Simulation summary

DFT-LDA predicts that GaAl$_{4}$P$_{2}$As$_{3}$ (space group I$\bar{4}$m2) has an enthalpy of formation of -0.51 eV atom⁻¹.

r2SCAN meta-GGA gives Na$_{2}$ScO$_{6}$Cl (space group R$\bar{3}$) an enthalpy of formation of -1.16 eV atom⁻¹.

rev-vdW-DF2 gives the cesium lithium mercury telluride CsLiHgTe$_{2}$ (space group Cmme) a calculated band gap of 1.34 eV.

DFT (PBEsol) predicts that Cd2Zn2S3Se (space group R3m) has a frequency of the lowest Γ-point optical mode (negative values denote imaginary frequencies) of 35.03 cm-1.

OFR2 gives TiW (space group Fd-3m) (on the lattice of VW) a calculated band gap of 0.00 eV.

optB88-vdW predicts that δ-TaNO has an E − E(P21/c) of 90.60 meV atom⁻¹.

HSE06 hybrid DFT predicts that CaZn2Al2 (space group I4/mmm) has a calculated band gap of 0.00 eV.

HSE06 hybrid DFT predicts that Ta4Nb3 (space group P6/mmm) (-3.6% biaxial strain in the (0001) plane) has a frequency of the lowest Γ-point optical mode (negative values denote imaginary frequencies) of 98.38 cm-1.

r2SCAN meta-GGA gives zircon-type YAsO$_{4}$ (space group I4$_{1}$/amd) a crystallographic density D$_{x}$ of 4.792 g/cm³, an avg. NN distance r$_{NN}$ of 1.796 Å, an a of 7.071 Å and a unit-cell edge length c of 6.316 Å. Measurements on it find a density of 4.866 g/cm³ (chernovite, single crystal, calculated from X-ray cell) and a = 7.046, c = 6.289 Å (single crystal, single-crystal X-ray diffraction).

HSE06 hybrid DFT predicts that the magnesium lead sulfide MgPb$_{3}$S$_{4}$ (space group C2/m) has a calculated band gap of 1.26 eV.

DFT (PBEsol) gives the Cu-Ag compound CuAg$_{3}$ (space group P$\bar{6}$m2) (remark: doubtful) a mean carrier speed at the Fermi energy of 11.98 10⁵ m/s.

r2SCAN+SOC predicts that Zn$_{3}$Se$_{2}$Te (space group P3m1) has a hole effective mass m$_{h}$* harmonically averaged over directions of 0.268 m0.

r2SCAN meta-GGA predicts that Pb$_{6}$SSe$_{3}$Te$_{2}$ (space group Pmm2) has an a of 4.414 Å, a b-axis lattice constant of 6.311 Å, a unit-cell edge length c of 13.27 Å, a crystallographic density D$_{x}$ of 7.939 g/cm³ and an avg. NN distance r$_{NN}$ of 3.063 Å.

r2SCAN meta-GGA predicts that Y$_{4}$SbS$_{3}$ (space group I4/mmm) (remark: doubtful: the average over energy may be far from the value at the Fermi level itself, and can even change the other way) has an average DOS within approximately ±0.2 eV of the Fermi level of 0.429 states/eV per atom.

HISS+SOC gives the vanadium niobium carbide VNbC (space group R3m) an average DOS within approximately ±0.2 eV of the Fermi level of 0.336 states/eV per atom and a mean carrier speed at the Fermi energy of 2.717 10⁵ m/s.

r2SCAN meta-GGA predicts that C15 Laves phase BaPd$_{2}$ (space group Fd$\bar{3}$m) (remark: doubtful: two programs disagree under PBEsol) has a λ$_{e}$-ph of 0.130.

PBEsol+SOC gives the manganese cobalt germanide Mn$_{3}$Co$_{4}$Ge$_{2}$ (space group P$\bar{3}$m1) an average DOS within approximately ±0.2 eV of the Fermi level of 0.526 states/eV per atom, a highest spin magnetic moment among all atomic sites of 2.959 μ_B and a magnitude of the largest atomic orbital magnetic moment of 0.042 μ_B.

r2SCAN meta-GGA gives zircon (ZrSiO$_{4}$) (biaxially strained by +3% in the (110) plane) an a of 6.610 Å, a unit-cell edge length c of 6.168 Å, a crystallographic density D$_{x}$ of 4.527 g/cm³, an avg. NN distance r$_{NN}$ of 1.720 Å, a shortest O–neighbor distance in the first coordination shell of 1.637 Å and a maximum first-shell O–neighbour separation r$_{max}$ of 1.637 Å. Measurements on unstrained ZrSiO4 (I41/amd) find a = 6.612, c = 5.983 Å (diffraction). Measurements on unstrained ZrSiO4 (zircon, I41/amd) find a density of 4.6 g/cm³ (pycnometry).

r2SCAN meta-GGA predicts that the magnesium tin telluride Mg$_{3}$SnTe$_{4}$ (space group I$\bar{4}$2m) (remark: without LO-TO splitting) has a highest optical phonon frequency at Γ of 254 cm-1.

PBEsol+DMFT gives the Mo-Cu-Al compound Mo$_{6}$CuAl (space group Pm$\bar{3}$) a largest persistent d-electron local moment in the paramagnet of 0.088 μ_B, a largest instantaneous d-shell moment m$_{inst}$ of 1.765 μ_B and a quasi-particle mass in units of the bare band mass of 1.110.

PBEsol+DMFT predicts that Pd3Cd2 (space group I4/mmm) has a largest persistent d-electron local moment in the paramagnet of 0.006 μ_B, a largest instantaneous d-shell moment m$_{inst}$ of 0.505 μ_B and a quasi-particle mass in units of the bare band mass of 1.008.

HSE06 hybrid DFT gives PdPtNi2GeSi (space group P4mm) a bulk modulus of 205 GPa.

r2SCAN meta-GGA gives Ba$_{3}$SrHf$_{2}$Se$_{4}$S$_{4}$ (space group P1) an enthalpy of formation of -2.06 eV atom⁻¹.

rMS-RPBEl predicts that zinc-blende GaN has a calculated minimum direct band gap of 1.719 eV. When it is measured, the band gap is 3.23 eV (cubic, 300 K).